Calculated properties

- B1 strontium sulphide: hybrid DFT (HSE06) theoretical E_g 3.47 eV; vs measured: band gap = 4.1 eV
- BiSbSe2Te in R3m: PBE+D3(BJ) theoretical minimum direct band gap 0.352 eV; vs measured: BiSbSe2Te (tetradymite solid solution, R-3m): band gap = 0.3 eV (77 K, scanning tunneling spectroscopy)
- strontium calcium fluoride SrCa2F6, thin film exposing the (110) face, ~10 Å thick ({111} of the parent cubic lattice), outermost F replaced by Br: DFT (PBE) mean nearest-neighbour (NN) spacing 2.518 Å, z_max − z_min of the atomic positions 10.13 Å, separation between a replacement atom and the closest atom in the rest of the thin film 2.864 Å
- MgAgAs-type YAuPb, neutral Au-site vacancy, 24-atom supercell, elemental reference states: WC (remark: doubtful: it includes the strain energy of another functional's geometry) energy of formation 1.81 eV
- Ga2AlP2As in I-4m2: HSE06@PBE theoretical minimum direct band gap 2.243 eV
- hafnium zirconium nitride HfZr2N3 in I4/mmm: MACE-MPA-0 (machine-learned potential) ΔH_f -1.77 eV per atom
- YCo5 in P6/mmm: DFT (PBE) density of states N(E) averaged over approximately E_F ± 0.4 eV 1.440 states/eV per atom, spin polarization near the Fermi level -71.97 %, largest atomic spin magnetic moment 1.529 Bohr magnetons; vs measured: ordered moment = 1.74 μB (CaCu5 type, for Co, neutron diffraction)
- NaTl-type LiZn in Fd-3m: DFT (PBEsol) density of states N(E) averaged over approximately E_F ± 0.2 eV 0.306 states/eV per atom, avg. Fermi velocity v_F 10.13 10⁵ m/s
- GaAlSb2 in Cm: SevenNet-0+D3(BJ) (machine-learned potential) ΔH_f -0.09 eV per atom
- Pd-In compound PdIn in P4/mmm, neutral In-site vacancy, 32-atom supercell at +1% equibiaxial strain parallel to (001), In-rich growth conditions: PET-OMAD-S (machine-learned potential) energy of formation 1.43 eV
- AlBNP (010) in Cm, 6.1 Å slab: DFT (LDA) electron affinity 3.86 eV
- AlGaSeS, 2D slab: DFT (PBE) E_mix (reference: Al2SeS and Ga2SeS sheets of the same type) -17.39 meV/atom
- lithium silver tin antimonide LiAgSnSb2 in P-4m2: WC theoretical E_g 0.00 eV
- copper indium aluminum oxide Cu2InAlO4 in R-3m, (11-20) surface, 4.6 Å slab: DFT (r2SCAN) theoretical E_g 0.55 eV
- Ga3AsSb2 in P3m1, neutral As-site vacancy, 24-atom supercell under +3% (0001) biaxial strain ({111} of the parent cubic lattice), pure-element chemical potentials: DFT (LDA) energy of formation 2.59 eV
- WMoAl10 in P312, Ga substituting for Al (site 5 of 5), 1 in 30: DFT (PBE) density of states N(E) averaged over approximately E_F ± 0.4 eV 0.198 states/eV per atom
- sodium tetraselenophosphate (100) in P-421c, 14.7 Å slab: DFT (PBE) mean nearest-neighbour (NN) spacing 2.515 Å, slab thickness d between the centres of the outermost atoms 13.97 Å, smallest interatomic separation 2.215 Å
- monoclinic AlGaO3: HSE06@PBE theoretical E_g 4.85 eV; vs measured: AlGaO3 (alloy, R-3c): band gap = 6.45 eV (film, XPS energy-loss onset)
- Cd-Pr compound Cd3Pr in Fm-3m: DFT (PBE) (remark: not the ground state) V/N 24.9 Å3/atom
- tetragonal stannous oxide, Al substituting for Sn, site fraction 1/16: DFT (LDA) density of states N(E) averaged over approximately E_F ± 0.4 eV 0.088 states/eV per atom
- magnesium zinc oxide MgZnO2 in P3m1, (11-20) surface, 4.9 Å slab: HSE06+D3(BJ) electron affinity 3.03 eV
- Ni3AuIn2 in I4mm: DFT (PBE) density of states N(E) averaged over approximately E_F ± 0.2 eV 0.664 states/eV per atom
- cobalt ditelluride in P-3m1: PBE+D2 V/N 22.8 Å3/atom; vs measured: CoTe2 (Pnnm): volume = 21.60 Å³/atom (diffraction)
- HfZrS4 in P2/m, sheet, 3 layers: vdW-DF-cx electron affinity 5.36 eV
- sodium metaantimonite (001) in C2/c, 8.7 Å slab: DFT (r2SCAN) surface energy σ 0.46 J/m²
- Ge3SiC in Cm: PET-OMat-S (machine-learned potential) V/N 17.8 Å3/atom
- stishovite (silicon dioxide) in P42/mnm: DFT (r2SCAN) theoretical largest energy gap near the Fermi level 6.483 eV, theoretical HOMO-LUMO gap 6.483 eV; vs measured: optical gap = 8.75 eV (single crystal, 290 K, optical absorption threshold)
- NiAl4 in R-3m, neutral Ni vacancy, 35-atom cell, Al-rich: SevenNet-0 (machine-learned potential) energy of formation -0.05 eV
- Ca2Ti2MnO8 in C2/m: hybrid DFT (HSE06) magnetization M 0.23 μB per atom
- WMoS2Se2 in Pm, 2D slab, layer count 2: HSE06@PBE ionisation energy 5.37 eV
- Co2NiPt2CuAl6 in Pmm2: DFT (r2SCAN) (remark: doubtful: it includes the strain energy of another functional's geometry) mixing energy relative to Co2Ni3CuAl6 and Co2Pt3CuAl6 in the Pmm2 structure -22.68 meV/atom
- Ta4GeC3 in P-43m, neutral Ta-site vacancy, 64-site supercell: DFT (r2SCAN) density of states N(E) averaged over approximately E_F ± 0.4 eV 0.399 states/eV per atom